Calculated properties

Q: What does DFT (PBE) give for LaLuO3 (I4/mcm, tetragonal)?
A: The ρ is 8.077 g cm⁻³, the average nearest-neighbor distance is 2.238 Å, the a-axis lattice constant is 5.932 Å, the c is 8.457 Å and the average Lu-site bond length (6 nearest neighbors) is 2.185 Å.

Task: estimate the DFT (PBEsol) result for Fe2Se3O9 (P6_3/m, hexagonal) (+3% axial strain along [0001] at fixed cross-section) (remark: not the ground state).
Answer: magnetization M 0.71 μB/atom

In experiments on unstrained ZrMo2 (Fd-3m), the volume is 18.36 Å³/atom (diffraction).
Q: What does EAM (force field) give for C15 ZrMo2 (Fd-3m) (+0.8% uniaxial strain along [110])?
A: The atomic volume is 18.1 Å³ per atom.

Q: What does DFT (PBE) give for ordered Ga0.2Al0.8As (Imm2, orthorhombic) (+1% axial strain along [001] at fixed cross-section)?
A: The calculated band-gap energy is 1.28 eV.

Task: estimate the MACE-MPA-0 (machine-learned potential) result for rock salt WC (-1.5% (110) biaxial strain) (remark: without LO-TO splitting).
Answer: highest phonon wavenumber at q = 0 (without LO–TO splitting) 161 cm-1

Q: What does PET-OMat-S (machine-learned potential) give for tetragonal rutile SnO2 (uniaxial strain ε = -2% along [001])?
A: The lowest zone-center optical phonon frequency (negative if imaginary) is -74.35 cm-1.

Q: What does DFT (PBEsol) give for Ti2Si3C5 (P3m1, trigonal) (+1% axial strain along [0001] at fixed cross-section) (remark: doubtful)?
A: The total (electronic + ionic) dielectric constant is 18.3.

In experiments on unstrained RbBr (rock salt, Fm-3m), the band gap is 7.2 eV (mostly low-temperature values).
Q: What does GLLB-SC give for RbBr (Fm-3m, cubic) (at the lattice parameters of KBr)?
A: The calculated band-gap energy is 8.61 eV.

Q: What does DFT (PBE) give for InGa2Al2As5 (Cm, monoclinic) (uniaxial strain ε = +1% along [010])?
A: The atomic volume is 24.9 Å³ per atom.

Q: What does SCAN give for In4GaAlAs6 (P3m1, trigonal) (remark: doubtful: the gap is so narrow that the bands may be inverted)?
A: The CBM effective mass is 0.03 m_0.

Q: What does PET-MAD-S 1.6 (machine-learned potential) give for Sc4Al3N7 (R-3m, rhombohedral)?
A: The atomic volume is 10.0 Å³ per atom.

Q: What does GLLB-SC give for ScGe2SbSe5 (P3m1, trigonal)?
A: The calculated minimum direct energy gap is 1.088 eV.

Task: estimate the DFT-LDA result for TiSiO4 (P-6m2) (+3% uniaxial strain along [1-100], other dimensions held).
Answer: lowest zone-center optical phonon frequency (negative if imaginary) 46.76 cm-1

Task: estimate the DFT (PBE) result for Hf3Zr2C5 (C2/m).
Answer: a-axis lattice constant 10.96 Å, length of lattice vector b 3.305 Å, c 8.092 Å, ρ 10.13 g cm⁻³, average nearest-neighbor distance 2.328 Å and conventional-cell β 119.5 degrees

Q: What does WC give for an isolated sheet of CdI2 (biaxially strained in plane by +2%)?
A: The calculated minimum direct energy gap is 2.624 eV.

Q: What does optB88-vdW give for NaBrF (I4/mmm, tetragonal)?
A: The calculated minimum direct energy gap is 1.081 eV.

Q: What does PBE+U give for Gd2AgC10 (Cmmm, orthorhombic)?
A: The ΔHf is 0.45 eV atom⁻¹.

Task: estimate the DFT (PBEsol) result for Y3Sc4GaN8 (Pmmm, orthorhombic) (+2% axial strain along [100] at fixed cross-section).
Answer: average nearest-neighbor distance 2.264 Å, minimum first-shell distance around N 2.217 Å and first-shell N bond distance (max.) 2.395 Å

Q: What does MACE-MPA-0 (machine-learned potential) give for HfFeB (P-62m, hexagonal)?
A: The ΔHf is -0.62 eV atom⁻¹.

Q: What does DFT (PBEsol) give for HfSnGe2O8 (Cmmm)?
A: The shear sound speed (polycrystalline) is 3.893 km/s and the Debye temperature from elastic wave velocities is 583.5 K.

When TaN (hcp) is measured, the Young's modulus is 575.6 GPa.
Q: What does DFT (PBEsol) give for delta-TaN?
A: The DOS at the Fermi level is 0.410 states/eV per atom, the average electron speed at the Fermi level is 9.595 10⁵ m/s, the Hill shear modulus is 131.4 GPa, the modulus of elasticity (Hill average) is 351.3 GPa, the second-order elastic constant C11 is 787.2 GPa and the second-order elastic constant C12 is 146.0 GPa.

Q: What does DFT (r2SCAN) give for Ga4B2N3Sb3 (Cm, monoclinic) (remark: doubtful)?
A: The density of electronic states g(E) within roughly 0.4 eV on either side of the Fermi level is 0.234 states/eV per atom.

Q: What does revPBE give for GaAl2 (I4/mmm, tetragonal) (at 4 gigapascals)?
A: The density of electronic states g(E) within roughly 0.2 eV on either side of the Fermi level is 0.343 states/eV per atom and the average electron speed at the Fermi level is 13.33 10⁵ m/s.

Q: What does Stillinger-Weber (force field) give for ordered CdS0.5Se0.5 (P3m1, trigonal) (-0.5% (0001) biaxial strain)?
A: The atomic volume is 26.0 Å³ per atom.